{"compound": "Lu5Si3", "space_group": "P63/mcm, #193", "method": "HSE06+D3", "lattice constant a [Å]": 8.117, "lattice parameter c [Å]": 6.042, "experimental value": "a = 8.2, c = 6.142 Å (diffraction)"}
{"compound": "YAlO3", "space_group": "Pnma", "method": "r2SCANh", "lattice constant a [Å]": 5.313, "cell length b [Å]": 7.358, "lattice parameter c [Å]": 5.169, "experimental value": "a = 5.33, b = 7.37, c = 5.18 Å (on the paper's own axes)"}
{"compound": "rock salt EuS", "space_group": "Fm-3m, #225", "method": "r2SCAN meta-GGA", "volume per atom [Å3/atom]": 25, "experimental value": "volume = 26.58 Å³/atom (diffraction)"}
{"compound": "corundum-type V2O3", "space_group": "R-3c, #167", "method": "SCAN", "elastic stiffness coefficient c33 [GPa]": 351, "elastic stiffness coefficient c44 [GPa]": 116, "elastic stiffness coefficient c66 [GPa]": 96.9, "experimental value": "C33 = 316 GPa (high-temperature metallic phase, 298 K), C44 = 80 GPa (high-temperature metallic phase, 273 K)"}
{"compound": "Ni2SiO4", "space_group": "Fd-3m, #227", "method": "revPBE", "lattice constant a [Å]": 8.179, "experimental value": "a = 8.043 Å (γ (spinel), 296 K, X-ray diffraction)"}
{"compound": "spessartine garnet Mn3Al2Si3O12", "method": "optB88-vdW", "spin magnetic moment of Mn [μB]": 4.25}
{"compound": "Cs2HgSe2", "space_group": "Pbam, #55", "method": "revPBE", "volume per atom [Å3/atom]": 48, "experimental value": "volume = 39.83 Å³/atom (100 K, diffraction)"}
{"compound": "TaCl5", "space_group": "C2/m, #12", "method": "r2SCAN-L", "calculated minimum direct energy gap [eV]": 2.89}
{"compound": "Y3Fe5O12", "space_group": "Ia-3d, #230", "method": "HSEsol", "lattice constant a [Å]": 12.258, "experimental value": "a = 12.376 Å (garnet, 0 K)"}
{"compound": "LuN", "space_group": "Fm-3m, #225", "method": "revPBE", "volume per atom [Å3/atom]": 14, "experimental value": "volume = 13.53 Å³/atom (diffraction)"}
{"compound": "orthorhombic YFeO3", "space_group": "Pnma", "system": "on the r2SCAN+U structure", "method": "G₀W₀@r2SCAN with spin-orbit coupling", "calculated band gap E_g [eV]": 2.9, "experimental value": "band gap = 2.6 eV (n-type electrode)"}
{"compound": "NdN", "space_group": "Fm-3m, #225", "method": "r2SCAN0", "remark": "4f levels left out", "calculated minimum direct energy gap [eV]": 1.54}
{"compound": "cubic perovskite CaTiO3", "method": "revTPSS", "calculated band gap E_g [eV]": 2.0, "experimental value": "CaTiO3 (Pnma): band gap = 3.6 eV (approximate)"}
{"compound": "K2SiO3", "space_group": "P21/c, #14", "method": "r2SCANh", "E_form [eV atom⁻¹]": -2.5, "experimental value": "K2SiO3 (phase not stated): formation enthalpy = -372.5 kcal/mol (298 K)"}
{"compound": "Y5Sn3", "space_group": "P63/mcm, #193", "method": "PBE+D3", "volume per atom [Å3/atom]": 28, "experimental value": "volume = 28.03 Å³/atom (diffraction)"}
{"compound": "blythite (Mn5Si3O12)", "method": "r2SCAN+U", "calculated minimum direct energy gap [eV]": 1.29}
{"compound": "PbCrO4", "space_group": "P21/c, #14", "method": "LAK", "elastic stiffness coefficient c33 [GPa]": 72.2, "elastic stiffness coefficient c44 [GPa]": 25.9, "elastic stiffness coefficient c66 [GPa]": 15.6}
{"compound": "A15 V3Ge", "space_group": "Pm-3n, #223", "method": "rev-vdW-DF2", "spin magnetic moment of V [μB]": 0.00}
{"compound": "monoclinic ZrO2", "space_group": "P21/c", "method": "RPBE", "calculated minimum direct energy gap [eV]": 3.76, "experimental value": "smallest direct gap = 5.3 eV (monoclinic, electron energy loss spectroscopy)"}
{"compound": "AlB2-type MnB2", "method": "DFT-LDA", "lattice constant a [Å]": 2.959, "lattice parameter c [Å]": 2.839, "experimental value": "a = 3.009, c = 3.039 Å"}
{"compound": "cubic Laves phase YAl2", "system": "structure relaxed at the r²SCAN level", "method": "RPA", "E_form [eV atom⁻¹]": -0.6, "experimental value": "formation enthalpy = -151 kJ/mol (298 K)"}
{"compound": "Tl2Cd2(SO4)3", "space_group": "P213, #198", "method": "B3LYP", "calculated band gap E_g [eV]": 6.1}
{"compound": "Eu3Fe5O12", "space_group": "Ia-3d, #230", "method": "r2SCAN0", "spin magnetic moment of Eu [μB]": 5.94, "spin magnetic moment of Fe [μB]": 4.11}
{"compound": "YbAs", "space_group": "Fm-3m", "method": "revTPSS", "G (polycrystalline average) [GPa]": 34.1, "effective isotropic Young modulus Y [GPa]": 86.6, "Poisson's ratio (polycrystalline average)": 0.271, "elastic stiffness coefficient c11 [GPa]": 166, "elastic stiffness coefficient c12 [GPa]": 11.5, "elastic stiffness coefficient c13 [GPa]": 11.5, "experimental value": "C11 = 250.5 GPa (NaCl structure, single crystal, Brillouin scattering), C12 = 147.8 GPa (NaCl structure, single crystal, Brillouin scattering)"}